## FeO in C2/m, no. 12
r²SCAN+U results
volume per atom: 10 Å³ per atom
observed: FeO (R-3m): volume = 10.07 Å³/atom (8 K, diffraction)

## Tb<sub>3</sub>Os in I-42m, no. 121, spin-unpolarized
r2SCAN results
calculated density: 10.69 g cm⁻³
density of states at the Fermi energy: 0.914 per eV per atom

## double perovskite Sr<sub>2</sub>ScNbO<sub>6</sub> in P2<sub>1</sub>/c, no. 14
HSE06 results
theoretical direct gap E<sub>g</sub>^dir: 4.61 eV

## NaAgI<sub>2</sub> in I-42d, no. 122
HSE06 results
theoretical band gap: 3.5 eV

## Li2FeS2 in P2/m
PBE results
calculated density: 2.76 g cm⁻³
decomposition energy ΔE<sub>d</sub> (compound minus competing phases): 106 meV atom⁻¹
cohesive energy: 3.77 eV per atom

## LiMgGaH6 in C2
HSE06 results
theoretical band gap: 4.4 eV

## WO<sub>2</sub> in Pmn2<sub>1</sub>, no. 31
r2SCAN results
calculated density: 10.85 g cm⁻³
decomposition energy ΔE<sub>d</sub> (compound minus competing phases): 80 meV atom⁻¹
cohesive energy: 6.57 eV per atom
observed: WO2 (MoO2 type, monoclinic, P21/c): density = 10.82 g/cm³ (X-ray); WO2 (P21/c): cohesive energy = 6.71 eV per atom (heats of formation)

## CoPt<sub>2</sub>S<sub>4</sub> in Fd-3m, no. 227
r2SCAN results
total magnetic moment per atom: 0.0 μB/atom

## PdBa2I4 in P4/mmm
r²SCAN+rVV10 results
calculated density: 5.34 g cm⁻³
decomposition energy ΔE<sub>d</sub> (compound minus competing phases): 378 meV atom⁻¹
cohesive energy: 3.52 eV per atom
density of states at the Fermi energy: 0.30 per eV per atom

## PbZnB<sub>2</sub>O<sub>5</sub> in C2, no. 5
r2SCAN results
calculated density: 5.62 g cm⁻³
decomposition energy ΔE<sub>d</sub> (compound minus competing phases): 40 meV atom⁻¹
cohesive energy: 5.52 eV per atom

## BiMnO(AsO<sub>4</sub>) in P-1, no. 2
r²SCAN+U results
volume per atom: 14 Å³ per atom

## Cs<sub>2</sub>TlF<sub>5</sub> in Immm, no. 71
HSE06 results
theoretical direct gap E<sub>g</sub>^dir: 5.27 eV

## YPtGa in Pnma, no. 62
PBE results
G: 31.5 GPa
Young's modulus: 86 GPa

## LiV<sub>2</sub>F<sub>6</sub> in P-31c, no. 163
r2SCAN results
calculated density: 3.80 g cm⁻³
cohesive energy: 5.02 eV per atom
density of states at the Fermi energy: 0.463 per eV per atom

## NaMn<sub>2</sub>F<sub>6</sub> in Cmmm, no. 65
r²SCAN+U results
heat of formation: -2.9 eV per atom

## Na<sub>2</sub>PtSe<sub>2</sub> in Immm, no. 71
r²SCAN+rVV10 results
volume per atom: 22 Å³ per atom

## LiSn in P2/m, no. 10
r2SCAN results
volume per atom: 21 Å³ per atom
observed: volume = 20.53 Å³/atom (diffraction)

## Sc<sub>2</sub>(SeO<sub>3</sub>)<sub>3</sub> in P6<sub>3</sub>/m, no. 176
HSE06 results
heat of formation: -1.9 eV per atom
observed: Sc2(SeO3)3 (amorphous): formation enthalpy = -660.91 kcal/mol (298 K, solution calorimetry)

## NbVC2 in I41/amd
r2SCAN results
heat of formation: -0.5 eV per atom

## KIrIn<sub>2</sub> in Cmcm, no. 63
r2SCAN results
heat of formation: -0.1 eV per atom

## KTl in Cmce, no. 64
r2SCAN results
theoretical direct gap E<sub>g</sub>^dir: 0.40 eV

## Ca4Mg4Co3H19 in R3
r2SCAN results
total magnetic moment per atom: 0.0 μB/atom

## SmOsSi<sub>3</sub> in I4mm, no. 107
PBE results
calculated density: 7.94 g cm⁻³
decomposition energy ΔE<sub>d</sub> (compound minus competing phases): 5 meV atom⁻¹
density of states at the Fermi energy: 0.37 per eV per atom

## CaLaF<sub>5</sub> in P2<sub>1</sub>2<sub>1</sub>2<sub>1</sub>, no. 19, spin-unpolarized
r2SCAN results
theoretical direct gap E<sub>g</sub>^dir: 6.92 eV

## BaCrF<sub>4</sub> in I4/mcm, no. 140
r²SCAN+U results
heat of formation: -3.5 eV per atom

## Ba2MnWO6 in R-3m
r2SCAN results
volume per atom: 14 Å³ per atom

## BaRh<sub>6</sub>As<sub>4</sub> in I4/mmm, no. 139
the RPA on formation and cohesion (on PBEsol's orbitals) results
remark: from grey As
RPA energy of formation ΔE<sub>f</sub>: -0.63 eV per atom

## CaS<sub>2</sub> in P6<sub>3</sub>/mmc, no. 194
HSE06+D3 results
volume per atom: 27 Å³ per atom

## cubic Laves phase ThOs<sub>2</sub>
r2SCAN results
volume per atom: 19 Å³ per atom
observed: volume = 19.04 Å³/atom (diffraction)

## V<sub>3</sub>CN in Fddd, no. 70
r2SCAN results
calculated density: 5.93 g cm⁻³
decomposition energy ΔE<sub>d</sub> (compound minus competing phases): 56 meV atom⁻¹
cohesive energy: 6.15 eV per atom
density of states at the Fermi energy: 0.59 per eV per atom

## CsFe(CO<sub>3</sub>)<sub>2</sub> in I-42d, no. 122
r2SCAN results
maximum magnetic moment on an individual atom: 3.84 μ_B
saturation magnetisation μ_0M_s: 0.00 T
FM stabilisation energy against the most favourable competing order: -65 meV per magnetic atom

## NiBaO2 in Cmcm
r2SCAN results
calculated density: 6.04 g cm⁻³
decomposition energy ΔE<sub>d</sub> (compound minus competing phases): -80 meV atom⁻¹
cohesive energy: 5.16 eV per atom